{"formula": "Sn2Ir2LiGe2", "sg": "R-3m", "xc": "DFT-r2SCAN", "formation energy from the elements [eV atom⁻¹]": -0.30}
{"formula": "Zr4SrN6", "sg": "Cmcm", "xc": "DFT-r2SCAN", "volumetric mass density [g/cc]": 6.03, "decomposition energy (negative if stable) [meV atom⁻¹]": -41, "cohesive energy [eV atom⁻¹]": 6.59}
{"formula": "NiFeSi2", "sg": "P21", "xc": "DFT-r2SCAN", "volumetric mass density [g/cc]": 6.59, "decomposition energy (negative if stable) [meV atom⁻¹]": -4, "cohesive energy [eV atom⁻¹]": 5.05, "N(E_F) [per eV per atom]": 0.10}
{"formula": "AlLu3C3", "sg": "Pnma", "xc": "r2SCANh", "magnetic moment [Bohr magnetons per atom]": 0.00}
{"formula": "Nb3Ba5O13", "sg": "P-3", "xc": "DFT-r2SCAN", "magnetic moment [Bohr magnetons per atom]": 0.00}
{"formula": "Fe4Lu3TbSi8", "sg": "Pm", "case": "(20-1) facet, no spin", "xc": "DFT-r2SCAN", "surface energy [J m-2]": 1.81}
{"formula": "V4Na11O16", "sg": "Pm", "xc": "r2SCAN+U", "average volume per atom [Å³/atom]": 15.3}
{"formula": "AlPt4Ge2Si", "sg": "P21", "case": "(10-1) facet", "xc": "DFT-r2SCAN", "electron work function [eV]": 4.81}
{"formula": "NH4Cu2Mg2Br7", "sg": "Pc", "xc": "DFT-r2SCAN", "average volume per atom [Å³/atom]": 22.2}
{"formula": "Sc3LaO5", "sg": "Cmcm", "case": "(132) facet", "xc": "DFT-r2SCAN", "electron work function [eV]": 2.56}
{"formula": "Ge3SiTe4", "sg": "Pmn21", "xc": "DFT-HSE06", "calculated min. direct gap [eV]": 0.50, "calculated fundamental gap including spin–orbit effects [eV]": 0.39}
{"formula": "HfZrAgH3", "sg": "P4/nmm", "xc": "DFT-r2SCAN", "volumetric mass density [g/cc]": 9.27, "decomposition energy (negative if stable) [meV atom⁻¹]": 38, "cohesive energy [eV atom⁻¹]": 4.09, "N(E_F) [per eV per atom]": 0.29}
{"formula": "Hf6Sc8N9", "sg": "R-3m", "xc": "DFT-r2SCAN", "bulk modulus K [GPa]": 172}
{"formula": "GaCuAgBS4", "sg": "P2221", "xc": "r2SCAN+rVV10", "bulk modulus K [GPa]": 94}
{"formula": "AlLi3P2", "sg": "Cmce", "xc": "DD-RSH-CAM", "calculated minimum direct energy gap less the fundamental gap with the dielectric-dependent range-separated hybrid DD-RSH-CAM [eV]": 0.00}
{"formula": "BeGa2N2", "sg": "P3m1", "xc": "DFT-r2SCAN", "volumetric mass density [g/cc]": 5.36, "decomposition energy (negative if stable) [meV atom⁻¹]": 264, "cohesive energy [eV atom⁻¹]": 4.30}
{"formula": "AgB3O5", "sg": "Pna21", "xc": "GLLB-SC", "calculated minimum direct gap minus fundamental gap from GLLB-SC [eV]": 0.00}
{"formula": "V3Sr5O12I", "sg": "P63/m", "xc": "DFT-r2SCAN", "formation energy from the elements [eV atom⁻¹]": -3.05}
{"formula": "Nb3LuO6", "sg": "R-3", "xc": "DFT-r2SCAN", "maximum atomic magnetic moment μ_max [μ_B]": 0.11, "saturation magnetic polarisation J_s [T]": 0.00, "ferromagnetic stabilization energy relative to the lowest competing magnetic order [meV per magnetic atom]": -11}
{"formula": "Cu3Au-type SnPt3", "case": "(111) facet", "xc": "PET-MAD, on structures that it relaxed and DFT didn't", "remark": "on (111), with the saddle 0.67 eV below the gas", "dissociative adsorption barrier of gas-phase H2S (MLIP, on MLIP-relaxed structures) [eV]": 0.00}
{"formula": "Cs2B3C13", "sg": "Cmmm", "xc": "DFT-r2SCAN", "average volume per atom [Å³/atom]": 15.2}
{"formula": "BaTeSe3", "sg": "Pnma", "xc": "r2SCAN+rVV10", "magnetic moment [Bohr magnetons per atom]": 0.00}
{"formula": "Hf3ZnC2", "sg": "P63/mmc", "xc": "DFT-r2SCAN", "average volume per atom [Å³/atom]": 15.2}
{"formula": "Co8(TeO4)(SO4)7", "sg": "Pm", "xc": "r2SCAN+U", "average volume per atom [Å³/atom]": 11.4}
{"formula": "TiNi7Y7LiF40", "sg": "P1", "xc": "r2SCAN+U", "shear modulus G [GPa]": 30, "Young's modulus [GPa]": 77}
{"formula": "Ir3La3O11", "sg": "Pn-3", "xc": "DFT-r2SCAN", "average volume per atom [Å³/atom]": 12.6, "experiment": "volume = 12.60 Å³/atom (diffraction)"}
{"formula": "Mg4P2IBr", "sg": "I-42m", "xc": "r2SCAN+rVV10", "average volume per atom [Å³/atom]": 28.1}
{"formula": "Hf2TiAlB4", "sg": "P63/mmc", "xc": "DFT-r2SCAN", "average volume per atom [Å³/atom]": 11.8}
{"formula": "GdFe15InSi15O48", "sg": "P1", "xc": "r2SCAN+U", "magnetic moment [Bohr magnetons per atom]": 0.34}
{"formula": "Sn2Cu2Co3Hf3Sc2Sb3", "sg": "Imm2", "xc": "r2SCANh", "calculated min. direct gap [eV]": 0.88, "volumetric mass density [g/cc]": 9.06}
{"formula": "RbPb26Se26F", "sg": "I4mm", "case": "(111) surface", "xc": "DFT-r2SCAN", "remark": "perhaps lowered by a distortion", "surface energy [J m-2]": 0.29}
{"formula": "V2SrO5", "sg": "Pmmn", "xc": "HSE06 (on a learned potential's structures, which DFT didn't relax again where its forces were small, with any size correction from that potential's own relaxations, and in HSE06's lattice)", "remark": "here with no correction for the supercell's size", "E_m (H_i, lowest-barrier path, HSE06) [eV]": 0.31}